Calculated properties

Within r2SCAN meta-GGA, C substituting for Ge (site 1 of 11) in Ge11Si5 (P1) (1 in 44) is found to have a theoretical widest gap near the Fermi level of 0.597 eV and a theoretical gap between filled and empty levels of 0.597 eV. The Al(Mg) defect (site 6 of 6) in Mg4YCu (Cmmm, orthorhombic) (1/32 substitution) was studied in GGA-PBEsol, where its density of states within about 0.4 eV of the Fermi level equals 0.531 states/eV per atom. The Hf(Nb) defect in Sr2NbN3 (C2/c, monoclinic) (1/4 substitution) was studied in HSE06 hybrid DFT, where its lattice constant a equals 6.035 Å, its lattice constant b equals 11.25 Å, its lattice constant c equals 12.65 Å, its mean distance from the doped site to its 4 nearest neighbours equals 2.038 Å and its change in volume per atom equals 1.387 %. The V(Al)⁰ defect in Ti2AgAl3 (R-3m, rhombohedral) (24 atoms per supercell) was studied in GGA-PBEsol (remark: doubtful), where its net spin moment of the cell equals 5.751 μB and its largest spin moment on one atom equals 0.664 μB. Within r2SCAN meta-GGA, InAl3As3Sb (R3m, rhombohedral) is found to have a lattice constant a of 4.179 Å and a lattice constant c of 41.01 Å. When undoped HfS1.6Se0.4 (alloy, P-3m1) is measured, the band gap is 1.73 eV (300 K, optical absorption edge). Within r2SCAN meta-GGA, the N(S) defect (site 6 of 8) in ordered HfS1.6Se0.4 (P3m1, trigonal) (1/24 substitution) (remark: doubtful) is found to have a theoretical widest gap near the Fermi level of 0.347 eV. The (110) surface of Ti4Ru5Sn (P4/mmm, tetragonal) (8.7 Å thick film) was studied in r2SCAN meta-GGA, where its surface energy equals 2.3 J/m². A vanadium-for-niobium substitution in Nb4O5 (P4_2/nmc, tetragonal) (1/16 substitution) was studied in HSE06 hybrid DFT (remark: doubtful: it includes the strain energy of another functional's geometry), where its substitution energy equals 0.6 eV. A neutral In-on-Ga antisite (site 3 of 3) in In3Ga3AsSb5 (P3m1) (36-atom cell, from the pure elements) was studied in GAM, where its formation energy equals 0.0 eV. The (110) surface of Sc2RuBi (P4/mmm, tetragonal) (6.9 Å thick film) was studied in GGA-PBEsol, where its surface energy equals 1.3 J/m². Within optB88-vdW, the W(Se)⁰ defect (site 1 of 2) in NbW4S8Se2 (Cm, monoclinic) (30 atoms per supercell) (remark: doubtful: the average over energy may be far from the value at the Fermi level itself, and can even change the other way) is found to have a density of states within about 0.4 eV of the Fermi level of 0.258 states/eV per atom. FeGe11N12O6 (P1, triclinic) was studied in PBEsol+DMFT, where its largest lasting moment of a d shell in the paramagnet equals 3.902 μB and its largest instantaneous moment of a d shell equals 4.024 μB. Within MS-PBEl, the O(F) defect in perovskite potassium trifluoroferrate(II) (8.33% O substitution) is found to have a density of states within about 0.4 eV of the Fermi level of 0.220 states/eV per atom, a spin polarisation near the Fermi level of -97.66 %, a net spin moment of the cell of 17 μB and a largest spin moment on one atom of 3.874 μB. The Fe(Cu) defect (next to 12 Cu) in CoCu4Al2 (R-3m, rhombohedral) (25% Fe substitution) was studied in PBEsol+DMFT, where its largest lasting moment of a d shell in the paramagnet equals 2.318 μB and its largest instantaneous moment of a d shell equals 2.621 μB. The (100) surface of Ti2BN (Cmcm, orthorhombic) (4.7 Å thick film) was studied in r2SCAN meta-GGA, where its mean distance to the nearest neighbour equals 1.918 Å, its distance between the film's outermost nuclei equals 3.200 Å and its shortest distance between two atoms equals 1.716 Å. A neutral N vacancy (site 5 of 6) in HfTa3N6 (P21/m) (40-atom cell, from the pure elements) was studied in GGA-PBEsol, where its formation energy equals 2.7 eV.